{"formula": "MgPtNbO₆", "sg": "P4₂nm", "xc": "r2SCAN meta-GGA", "average volume of magnesium atoms by Bader partitioning [Å^3]": 4.6, "average volume of platinum atoms by Bader partitioning [Å^3]": 11.7, "average volume of niobium atoms by Bader partitioning [Å^3]": 9.0, "average volume of oxygen atoms by Bader partitioning [Å^3]": 12.6}
{"formula": "Lu₂GeBr₂", "sg": "R3̄m", "xc": "r2SCAN+rVV10", "V_zz at the Lu nucleus [×10²¹ V/m²]": 3.26, "asymmetry parameter of the electric field gradient at Lu": 0.00, "absolute value of the nuclear quadrupole coupling constant of lutetium [MHz]": 275, "maximum lutetium nuclear quadrupole resonance (NQR) frequency [MHz]": 59.0, "V_zz at the Ge nucleus [×10²¹ V/m²]": -0.056, "asymmetry parameter of the electric field gradient at Ge": 0.00}
{"formula": "VO(H₂PO₂)₂·H₂O", "sg": "C2/c", "xc": "r2SCAN+U+rVV10", "n(V 3d) per atom summed over filled states": 3.0, "DOS-weighted average of E − E_VBM over occupied V 3d states [eV]": -3.04, "n(H 1s) per atom summed over filled states": 0.8, "DOS-weighted average of E − E_VBM over occupied H 1s states [eV]": -6.10, "n(P 3p) per atom summed over filled states": 1.9, "DOS-weighted average of E − E_VBM over occupied P 3p states [eV]": -6.60}
{"formula": "Nb₅Ir₄Zn", "sg": "P4/mmm", "xc": "r2SCAN meta-GGA", "ω_p [eV]": 6.09, "root mean square (RMS) electron velocity on the Fermi surface [×10⁵ m/s]": 5.33, "electrical resistivity times electron MFP [×10⁻¹⁶ Ω m²]": 7.52, "minimum plasma energy ħω_p [eV]": 4.27, "maximum Drude plasma frequency [eV]": 6.82, "ρλ along the most favorable axis [×10⁻¹⁶ Ω m²]": 6.03}
{"formula": "ordered Sr₀.₅Ca₀.₅Pd₂Ge", "sg": "P6̄m2", "xc": "r2SCAN meta-GGA", "ω_p [eV]": 5.63, "root mean square (RMS) electron velocity on the Fermi surface [×10⁵ m/s]": 7.13, "electrical resistivity times electron MFP [×10⁻¹⁶ Ω m²]": 11.9, "minimum plasma energy ħω_p [eV]": 2.54, "maximum Drude plasma frequency [eV]": 6.65, "ρλ along the most favorable axis [×10⁻¹⁶ Ω m²]": 8.85}
{"formula": "CoRuGa2", "sg": "P4/mmm", "xc": "r2SCAN meta-GGA", "V_zz at the Co nucleus [×10²¹ V/m²]": 0.42, "asymmetry parameter of the electric field gradient at Co": 0.63, "absolute value of the nuclear quadrupole coupling constant of cobalt [MHz]": 4.25, "maximum cobalt nuclear quadrupole resonance (NQR) frequency [MHz]": 0.872, "V_zz at the Ru nucleus [×10²¹ V/m²]": -0.87, "asymmetry parameter of the electric field gradient at Ru": 0.47}
{"formula": "YBi₂MnO₆", "sg": "P1", "xc": "r2SCAN+U", "site-resolved magnetic moment (Mn) [μB]": 3.34}
{"formula": "Co4Ga3Sn", "sg": "R-3m", "xc": "r2SCAN meta-GGA", "volume dependence of the magnetic moment, ∂ln m/∂ln V": 2.16, "bulk modulus [GPa]": 164}
{"formula": "Ba8Ag2As", "sg": "Cm", "xc": "r2SCAN meta-GGA", "minimum Ba–As interatomic distance [Å]": 3.30, "minimum Ba–Ag interatomic distance [Å]": 3.35}
{"formula": "NdMnSbO", "sg": "P4/nmm", "xc": "r2SCAN meta-GGA", "net moment of the non-4f electrons [μB per formula unit]": 0.00}
{"formula": "Pb₂SeI₂", "sg": "R3̄m", "xc": "r2SCAN+rVV10", "m_e* [m_0]": 0.32}
{"formula": "K₂Ga₄O₇", "sg": "P3̄1m", "xc": "r2SCAN meta-GGA", "n(O 2p) per atom summed over filled states": 5.0, "DOS-weighted average of E − E_VBM over occupied O 2p states [eV]": -1.74}
{"formula": "Ti₁₀Sn₃Sb₃", "sg": "P6̄2m", "case": "121Sb Mössbauer spectrum", "xc": "r2SCAN meta-GGA", "Sb isomer shift relative to InSb [mm/s]": 2.08, "antimony nuclear quadrupole coupling e²Qq [mm/s]": 5.58, "V_zz at the Sb nucleus [×10²¹ V/m²]": -12.7, "asymmetry parameter of the electric field gradient at Sb": 0.48}
{"formula": "strontium monoselenide", "sg": "P6₃/mmc", "xc": "r2SCAN+rVV10", "calculated E_g [eV]": 2.8, "experiment": "SrSe (Fm-3m): band gap 3.81 eV (single crystal, optical spectra)"}
{"formula": "NiSe4", "sg": "P21/c", "xc": "r2SCAN+rVV10", "mean Bader charge on nickel atoms [e]": 0.49, "mean Bader charge on selenium atoms [e]": -0.12}
{"formula": "La4AuSe2S", "sg": "P2/m", "xc": "r2SCAN+rVV10", "n(La 5d) per atom summed over filled states": 2.2, "mean energy of the filled lanthanum 5d states measured from the Fermi level [eV]": -2.73, "n(La 4f) per atom summed over filled states": 0.2, "mean energy of the filled lanthanum 4f states measured from the Fermi level [eV]": -2.66, "n(Au 5d) per atom summed over filled states": 9.5, "mean energy of the filled gold 5d states measured from the Fermi level [eV]": -5.24}